According to GGA-PBEsol, t-tellurium (+1.6% axial strain in the [11̄00] direction) has an E_strained − E_unstrained of 0.724 meV per atom and a σ_uniaxial (tensile > 0) of 0.452 GPa.

At the GGA-PBEsol level, Ge₃Si₃N₈ (P6̄) (-2% axial strain in the [112̄0] direction) shows a cell length c of 3.001 angstrom, a ρ of 4.360 g/cm^3, an avg. NN distance r_NN of 1.761 angstrom, a distance from nitrogen to the closest atom in its first coordination shell of 1.726 angstrom, a distance from nitrogen to the furthest atom in its first coordination sphere of 1.854 angstrom and a mean strain normal to the load axis of 0.571 %.

According to BLYP, HfZrCrN₃ (P3m1) has a density of states within about 0.4 eV of the Fermi energy of 0.321 states/eV per atom and a largest atomic spin magnetic moment of 2.332 μ_B.

According to LDA, InScO3 (R3c) has a C33 of 240.8 GPa, a C44 of 75.32 GPa, a ν_H of 0.327, a longitudinal wave velocity of the polycrystalline aggregate of 7.039 km s⁻¹, a polycrystalline transverse sound velocity of 3.571 km s⁻¹ and an elastic-constant Debye temperature T_D of 522.1 K.

At the r²SCAN level, TiTaVSi₆ (P2) shows a cell volume per atom of 14 Å3/atom.

At the rev-vdW-DF2 level, FeTe (Cmme) shows a cell volume per atom of 22 Å3/atom. Experimentally, FeTe (P63/mmc) has a volume of 17.67 Å³/atom (diffraction).

At the EAM (force field) level, TiW (Cmmm) shows a cell volume per atom of 17 Å3/atom.

At the r²SCAN level, In4Te2SeS (P3m1) (+1.5% biaxial strain in the (0001) plane) shows an orientationally averaged effective hole mass (harmonic average) of 0.127 m_e.

At the GGA-PBE level, Ni₃Ga₂Sb₂ (C2/m) (+1.5% axial strain in the [100] direction) shows a cell volume per atom of 17 Å3/atom.

According to rigid-ion Morse (force field), MnZnO₂ (P3m1) (+3% biaxial strain parallel to (0001), zero out-of-plane strain) has an E_strained − E_unstrained of 16.95 meV per atom and a mean in-plane stress σ_∥ (positive = tensile) of 6.630 GPa.

At the GGA-PBE level, tetragonal zirconium(IV) oxide ((001) plane strained biaxially by -3%) shows a calculated lowest direct band-gap energy E_dir of 4.321 eV. As measured, ZrO2 (tetragonal, P42/nmc) has a smallest direct gap of 5.87 eV (film, nanostructure, 5 nm layers in Al2O3 nanolaminate, Al2O3 absorption subtracted, optical transmission and reflection).

According to PET-OMAD-S (machine-learned potential), VMoC₂ (P4/mmm) ((110) plane strained biaxially by +0.75%) has a cell volume per atom of 10 Å3/atom.

At the LDA level, NaH2As3O9 (P-1) (+0.5% biaxial strain in the (001) plane) shows a calculated lowest direct band-gap energy E_dir of 2.620 eV.

At the GGA-PBEsol level, Ga₄Al₄Sb₃As₅ (Pm) (remark: doubtful: the gap is so narrow that the bands may be crossed or inverted) shows a calculated band-gap energy of 0.1 eV.

According to rSCAN, cubic lead hafnium oxide (Pmmm initial structure) has a relative energy E_rel (reference: Pm3̄m structure) of 0.00 meV per atom.

At the GGA-PBE level, cubic CsPbF3 (Pm-3m) shows a bulk modulus K of 39 GPa.

At the GGA-PBE level, Cd₃BiPAs₂ (P6̄m2) shows a density of states within about 0.2 eV of the Fermi energy of 0.216 states/eV per atom.

At the GGA-PBE level, cubic perovskite RbPbCl3 (Pm-3m) (at 0.5 GPa) shows a CBM effective mass of 0.27 m_e.

According to PET-OMat-S (machine-learned potential), Ti₇CN₆ (R3̄m) (remark: without LO-TO splitting) has a highest phonon wavenumber at q = 0 (without LO–TO splitting) of 667 cm^-1.

According to GGA-PBE, Ru₁₁Co (Pmm2) (remark: doubtful) has a largest atomic spin magnetic moment of 0.999 μ_B.

According to PBE+U, YV4Mn3O12 (C2/m) has a largest atomic spin magnetic moment of 4.590 μ_B.

At the LDA level, WMo₃STe₇ (Pm) shows a density of states within about 0.4 eV of the Fermi energy of 0.344 states/eV per atom.

At the RPBE level, Nb₃CO₂ (P3̄m1) (at the lattice parameters of Nb₃CN₂) shows a density of states within about 0.4 eV of the Fermi energy of 0.576 states/eV per atom.

At the r²SCAN level, W₄Cr (R3̄m) ((112̄0) plane strained biaxially by -1%) shows a cell volume per atom of 15 Å3/atom.